* MnPSe4 (C2/m): rVV10 lattice constant a 11.98 Å, b 3.554 Å, unit-cell parameter c 6.236 Å
* HgO (P3221), Ir substituting for Hg, 1 in 12: r2SCAN+rVV10 (remark: doubtful) lattice constant a 3.606 Å, unit-cell parameter c 8.716 Å, ⟨d<sub>NN</sub>⟩ (dopant site, 2-fold coordination) 1.954 Å, atomic volume change ΔΩ/Ω<sub>0</sub> -0.526 %
* InGa3Al4P8 (R3m), Pb substituting for Al (site 2 of 4), 1 in 12: DFT (r2SCAN) lattice constant a 3.929 Å, unit-cell parameter c 76.90 Å, ⟨d<sub>NN</sub>⟩ (dopant site, 4-fold coordination) 2.677 Å, atomic volume change ΔΩ/Ω<sub>0</sub> 1.706 %
* tetragonal Ti<sub>5</sub>RhPd<sub>4</sub> (P4/mmm), vanadium incorporated on the titanium sublattice (site 1 of 3), 1 in every 20 substituted: DFT (r2SCAN) (remark: doubtful: the cells may be in different spin or electronic states, so their differences needn't come from the stated change) lattice constant a 2.845 Å, unit-cell parameter c 18.87 Å, ⟨d<sub>NN</sub>⟩ (dopant site, 12-fold coordination) 2.791 Å, atomic volume change ΔΩ/Ω<sub>0</sub> 0.315 %
* monoclinic Cu<sub>2</sub>CdGeS<sub>3</sub>Se (Cm), silver incorporated on the cadmium sublattice, 1 in every 4 substituted: DFT (r2SCAN) lattice constant a 7.871 Å, b 7.863 Å, unit-cell parameter c 6.559 Å, ⟨d<sub>NN</sub>⟩ (dopant site, 4-fold coordination) 2.545 Å, atomic volume change ΔΩ/Ω<sub>0</sub> -0.525 %
* Mo4S2Se3Te3 (P1): r2SCAN+rVV10 lattice constant a 3.356 Å, b 5.779 Å, unit-cell parameter c 13.96 Å
* tetragonal ordered Cd<sub>0.25</sub>Zn<sub>0.75</sub>Se (P-4m2), antimony incorporated on the zinc sublattice (site 1 of 2), x_Sb = 8.33%: DFT (r2SCAN) lattice constant a 4.135 Å, unit-cell parameter c 11.71 Å, ⟨d<sub>NN</sub>⟩ (dopant site, 4-fold coordination) 2.805 Å, atomic volume change ΔΩ/Ω<sub>0</sub> 3.667 %
* tetragonal ordered GaAs<sub>0.25</sub>Sb<sub>0.75</sub> (P-4m2), lead incorporated on the gallium sublattice (next to 2 As and 2 Sb), 1 in every 16 substituted: DFT (r2SCAN) lattice constant a 4.304 Å, unit-cell parameter c 12.09 Å, ⟨d<sub>NN</sub>⟩ (dopant site, 4-fold coordination) 2.843 Å, atomic volume change ΔΩ/Ω<sub>0</sub> 2.719 %
* rhombohedral Mg<sub>3</sub>Zn<sub>4</sub>Se<sub>7</sub> (R3m), aluminum incorporated on the zinc sublattice (site 3 of 4), x_Al = 25%: DFT (r2SCAN) lattice constant a 4.161 Å, unit-cell parameter c 69.11 Å, ⟨d<sub>NN</sub>⟩ (dopant site, 4-fold coordination) 2.471 Å, atomic volume change ΔΩ/Ω<sub>0</sub> 1.983 %
* tetragonal V<sub>3</sub>Cr (P4/mmm): DFT (PBEsol) lattice constant a 2.911 Å, unit-cell parameter c 5.864 Å, ρ 6.845 g cm⁻³, average nearest-neighbour interatomic distance 2.513 Å, mean nearest-neighbour (NN) distance of vanadium for a coordination number of 8 2.537 Å
* In4GaAl2As7 (Cm): DFT (r2SCAN) lattice constant a 13.86 Å, b 4.182 Å, unit-cell parameter c 12.57 Å
* La2Cu2O5 (Pbam), Zr substituting for Cu, 1 in 8: DFT (r2SCAN) lattice constant a 5.578 Å, b 10.47 Å, unit-cell parameter c 3.980 Å, ⟨d<sub>NN</sub>⟩ (dopant site, 4-fold coordination) 2.049 Å, atomic volume change ΔΩ/Ω<sub>0</sub> 4.509 %
* tetragonal Ta<sub>4</sub>CoSi (P4/mcc): DFT (r2SCAN) lattice constant a 6.170 Å, unit-cell parameter c 4.972 Å; vs lab value: a = 6.178, c = 4.984 Å (polycrystal, 300 K, powder X-ray Rietveld)
* trigonal Ru<sub>5</sub>Ir<sub>2</sub>Ni<sub>3</sub> (P3m1), molybdenum incorporated on the ruthenium sublattice (site 5 of 5), x_Mo = 20%: DFT (PBEsol) lattice constant a 2.685 Å, unit-cell parameter c 20.78 Å, ⟨d<sub>NN</sub>⟩ (dopant site, 12-fold coordination) 2.686 Å, atomic volume change ΔΩ/Ω<sub>0</sub> 1.546 %
* orthorhombic Zr<sub>2</sub>CuGe<sub>4</sub> (Cmcm), aluminum incorporated on the germanium sublattice (site 2 of 4), x_Al = 6.25%: DFT (r2SCAN) lattice constant a 3.807 Å, b 33.35 Å, unit-cell parameter c 3.798 Å, ⟨d<sub>NN</sub>⟩ (dopant site, 6-fold coordination) 2.689 Å, atomic volume change ΔΩ/Ω<sub>0</sub> -0.027 %
* monoclinic ordered Cs<sub>1.5</sub>Rb<sub>0.5</sub>CuP (Pm), arsenic incorporated on the phosphorus sublattice (10-fold site), 1 in every 8 substituted: hybrid DFT (HSE06) lattice constant a 6.387 Å, b 6.337 Å, unit-cell parameter c 6.977 Å, ⟨d<sub>NN</sub>⟩ (dopant site, 2-fold coordination) 2.352 Å, atomic volume change ΔΩ/Ω<sub>0</sub> 0.844 %
* tetragonal PuPt<sub>2</sub>Si<sub>2</sub> (P4/nmm): DFT (PBEsol) (remark: not the ground state) lattice constant a 4.179 Å, unit-cell parameter c 9.782 Å
* monoclinic BiAlB<sub>2</sub>O<sub>6</sub> (C2), zinc incorporated on the aluminum sublattice, 1 in every 4 substituted: DFT (PBEsol) lattice constant a 7.181 Å, b 5.944 Å, unit-cell parameter c 7.060 Å, ⟨d<sub>NN</sub>⟩ (dopant site, 4-fold coordination) 1.878 Å, atomic volume change ΔΩ/Ω<sub>0</sub> 1.875 %
* CaInN, (100) film, about 11 Å thick (on the ordered crystal's own axes): DFT (PBEsol) lattice constant a 3.622 Å, b 8.160 Å, average nearest-neighbour interatomic distance 2.150 Å, thickness between the outermost atoms 9.531 Å
* triclinic Si<sub>3</sub>Ge<sub>2</sub>Sn (P1): DFT (r2SCAN) lattice constant a 4.023 Å, b 8.071 Å, unit-cell parameter c 9.000 Å
* orthorhombic Cu<sub>2</sub>GeSe<sub>2</sub>Te (Imm2): DFT (r2SCAN) lattice constant a 4.067 Å, b 11.94 Å, unit-cell parameter c 5.732 Å, ρ 5.791 g cm⁻³, average nearest-neighbour interatomic distance 2.425 Å, smallest interatomic separation 2.388 Å
* monoclinic HfZr<sub>5</sub>P<sub>6</sub> (C2/m), titanium incorporated on the zirconium sublattice (site 3 of 3), 1 in every 15 substituted: DFT (r2SCAN) lattice constant a 6.443 Å, b 11.17 Å, unit-cell parameter c 6.466 Å, ⟨d<sub>NN</sub>⟩ (dopant site, 6-fold coordination) 2.576 Å, atomic volume change ΔΩ/Ω<sub>0</sub> -0.814 %
* orthorhombic La<sub>2</sub>Pt<sub>4</sub>InSi<sub>3</sub> (C222), germanium incorporated on the silicon sublattice (4-fold site), 1 in every 9 substituted: DFT (r2SCAN) lattice constant a 6.124 Å, b 6.171 Å, unit-cell parameter c 10.28 Å, ⟨d<sub>NN</sub>⟩ (dopant site, 4-fold coordination) 2.741 Å, atomic volume change ΔΩ/Ω<sub>0</sub> 0.504 %
* SrCu2O2 (Fddd): DFT (r2SCAN) lattice constant a 7.717 Å, b 7.718 Å, unit-cell parameter c 9.845 Å